Calculated properties

PBEsol+U predicts that CaCrF5 (space group C2/c) has a net spin moment of 0.43 μB/atom.

DFT (LDA) gives LaH₂I (space group R3̄m) a calculated bandgap of 1.97 eV.

OFR2 predicts that the neutral V_Mg defect in MgLa₂Si₂ (space group P4/mbm) (30-atom cell, from the pure elements) (remark: doubtful: it includes the strain energy of another functional's geometry) has a formation energy of 1.74 eV.

revTPSS gives CaRu2SiP (space group Fmm2) an electronic density of states near the Fermi level (within about 0.4 eV) of 0.448 states/eV per atom.

MVS predicts that LaMn₂BSi₂ (space group P4/mmm) (remark: doubtful: the result may owe much to the strain of another method's geometry) has an electronic density of states near the Fermi level (within about 0.4 eV) of 0.427 states/eV per atom, a DOS spin polarization near EF of -21.70 % and a largest on-site spin moment of 2.716 μB.

DFT (PBEsol) gives the Pb_In defect (next to 1 As and 3 P) in In₂Ga₄PAs₅ (space group P3m1) (12.5% Pb) (remark: doubtful) a total magnetization of the cell of 0.333 μB and a largest on-site spin moment of 0.036 μB.

DFT (LDA) predicts that P substituting for Si (site 7 of 10) in Sn2Si5 (space group P1) (1 in 20) has an electronic density of states near the Fermi level (within about 0.4 eV) of 0.208 states/eV per atom.

hybrid DFT (HSE06) predicts that Fe₄Co₃Pd(100) surface (space group I4/mmm) (7.7 Å film) (remark: doubtful: it includes the strain energy of another functional's geometry) has an E_surf of 2.21 J m⁻².

As measured, bulk InSbSe3 (Pnma) has a band gap of 0.92 eV (optical measurement). hybrid DFT (HSE06) predicts that the (100) surface of InSbSe3 (space group Pnma) (10.1 Å film) has a calculated bandgap of 1.32 eV.

MACE-MPA-0 (machine-learned potential) predicts that Y₂BiTe(112̄0) surface (space group R3̄m) (8.7 Å film) has an E_surf of 0.68 J m⁻².

DFT (r2SCAN) predicts that Hf₂C(112̄0) surface (space group R3̄m) (6.5 Å film) has a ⟨dNN⟩ of 2.171 angstrom, a distance between the top and bottom atomic planes of the slab of 4.881 angstrom and a shortest interatomic distance d_min of 2.125 angstrom.

PET-OMAD-S (machine-learned potential) predicts that Pt₄CuAl₃ (space group Fmmm) has a bulk elastic modulus of 193 GPa.

vdW-DF3-opt1 gives CaRu₄Ge₆(001) surface (space group I4̄2m) (9.1 Å film) (remark: doubtful: it includes the strain energy of another functional's geometry) an E_surf of 1.76 J m⁻².

DFT (PBEsol) gives the neutral V_Pt defect (next to 4 Pt and 8 Zn) in Pt₃AuZn₂ (space group P4/mmm) (24-atom cell, from the pure elements) a formation energy of 1.23 eV.

v2-sregTM gives the neutral Oᵢ defect in Ge₂Si₅C (space group Amm2) (32-atom cell) an electronic density of states near the Fermi level (within about 0.4 eV) of 0.078 states/eV per atom.

In the lab, Sn3O4 (P21/c) shows a band gap of 2.46 eV (powder, nanostructure, UV-vis diffuse reflectance). GW (G0W0 from r2SCAN) gives Sn3O4 (space group P21/c) a calculated width of the largest electronic gap close to EF of 2.735 eV and a calculated energy gap between occupied and unoccupied states of 2.735 eV.

DFT (LDA) predicts that MgHf₂Ir₃(101) surface (space group P4/mmm) (12.0 Å film) has a vacuum work function of 3.46 eV.

BLYP gives the Mn_Mg defect in MgZr₆Al (space group P4/mmm) (1 in 4) (remark: doubtful: it includes the strain energy of another functional's geometry) an energy of substitution of 0.54 eV.

PET-MAD-S 1.6 (machine-learned potential) predicts that MgSc3In (space group Cmcm) has a Hill-averaged shear modulus GH of 26.47 GPa, a Young's modulus (Voigt–Reuss–Hill average) of 68.19 GPa, an isotropic Poisson ratio (VRH) of 0.288, a speed of sound (longitudinal, polycrystalline) of 4.755 km s⁻¹, a polycrystalline shear wave velocity of 2.595 km s⁻¹ and a ΘD (elastic) of 302.3 K.

HSE03 predicts that Mg₅Pd₆Sn(001) surface (space group P2/m) (13.2 Å film) (remark: doubtful: it includes the strain energy of another functional's geometry) has an E_surf of 1.17 J m⁻².

r2SCAN+rVV10 gives Co₂PtNiCu₄(112̄0) surface (space group P3m1) (6.4 Å film) a net spin moment of 0.59 μB/atom.

DFT (PBEsol) predicts that the neutral Sb_Au defect (next to 5 Sb and 1 Sn) in Au₃SnSb₂ (space group I4/mmm) (30-atom cell) has an electronic density of states near the Fermi level (within about 0.4 eV) of 0.437 states/eV per atom.

PBEsol+SOC gives LiCuRuBr₆ (space group R3) (remark: doubtful: it includes the strain energy of another functional's geometry) an alloy formation enthalpy from the R3̄ parent compounds Li₂RuBr₆ and Cu₂RuBr₆ of -14.60 meV/atom.

r2SCAN+D3(BJ) gives NbVI₆ (space group P3̄1m) a lattice parameter a of 7.149 angstrom and a unit-cell edge length c of 6.520 angstrom.

When ZnSnAs2 (I-42d) is measured, the band gap is 0.7 eV. PBE0-1/3+SOC predicts that chalcopyrite ZnSnAs2 (space group I-42d) has a calculated width of the largest electronic gap close to EF of 1.714 eV and a calculated energy gap between occupied and unoccupied states of 1.714 eV.

optPBE-vdW gives the Ga_W defect (site 1 of 3) in W₃VS₇Te (space group P3m1) (1 in 12) (remark: doubtful: it includes the strain energy of another functional's geometry) an energy of substitution of 4.08 eV.

r2SCAN+rVV10 gives the neutral Zn_Te defect (site 1 of 2) in BeZnTe₂ (space group Pmc2₁) (32-atom cell) a total magnetization of the cell of 2 μB.

DFT (r2SCAN) predicts that the neutral V_Pt defect (site 2 of 3) in Sc₂Pt₈As (space group P4/mmm) (33-atom cell) has an electronic density of states near the Fermi level (within about 0.4 eV) of 0.364 states/eV per atom.

DFT (r2SCAN) predicts that MgRhIn₂ (space group Cmcm) has a lattice parameter a of 3.891 angstrom, a unit cell dimension b of 9.825 angstrom, a unit-cell edge length c of 8.379 angstrom, a mass density of 7.399 g/cc, a ⟨dNN⟩ of 2.738 angstrom and a shortest interatomic distance d_min of 2.710 angstrom.

HSE06+D3(BJ) predicts that Ta₂Sn₃S₂Se₈ (space group P3m1) has an electronic density of states near the Fermi level (within about 0.4 eV) of 0.261 states/eV per atom.

r2SCAN+D4 predicts that Ga substituting for Zn (site 2 of 2) in MgBe2Zn2S5 (space group R3m) (1 in 6) has a total magnetization of the cell of 1 μB and a largest on-site spin moment of 0.255 μB.

hybrid DFT (HSE06) gives Ta₈Rh₂GaSn (space group P422) a calculated bandgap of 0.00 eV.